compound & space group & case & theory & calculated E$_{gap}$ [eV] & lab value \\
\hline
K2TeSe3 & Cc & on the lattice of K2TeS3 & HSE06 & 2.5 & - \\
MgY2ScP & P4/mmm & - & HISS & 0.0 & - \\
InAl$_{5}$N$_{6}$ & P31m & - & DD-RSH-CAM & 5.0 & - \\
In$_{3}$Al$_{2}$Sb$_{2}$As$_{3}$ & R3m & +2% uniaxial deformation along [1$\bar{1}$00], cell otherwise fixed & r²SCAN+D3(BJ)-ATM & 0.0 & - \\
InGa3NP2As & Pmm2 & -1.5% biaxial strain in the (001) plane & evGW0@r²SCAN & 0.6 & - \\
carbon & Fd$\bar{3}$m & (110) biaxial strain, ε = +2.4% & GLLB-SC & 5.0 & unstrained C (diamond, Fd-3m): band gap 5.5 eV \\
InGaB$_{3}$As$_{5}$ & Cm & - & HSE06 & 0.8 & - \\
SrSnP$_{2}$O$_{8}$ & C2/m & - & r²SCAN+D3(BJ) & 4.7 & SrSnP2O8 (phase not stated): optical gap 3.76 eV (UV absorption edge, UV-Vis absorption) \\
Au$_{2}$CdSiSe$_{3}$Te & Cm & - & PBEsol & 0.2 & - \\
27R-silicon carbide & - & -1.5% [1$\bar{1}$00] uniaxial strain & HSE06 & 2.7 & unstrained SiC (phase not stated): band gap 2.86 eV (298 K, one of two polymorphs) \\
YRu & P6$_{3}$/mmc & - & HSE03 & 0.0 & - \\
K2YBiSe4 & P2/m & - & DD-PBE0 & 2.7 & - \\
RbNa$_{2}$H$_{3}$ & Immm & - & r²SCAN+D3(BJ) & 3.6 & - \\
tungsten diarsenide & C2/m & +3% uniaxial deformation along [010], cell otherwise fixed & WC & 0.0 & - \\
NbAu & Pmma & - & MS-B86bl & 0.0 & - \\
AlSeCl$_{7}$ & P1 & at 4 GPa & r²SCAN0 & 5.0 & - \\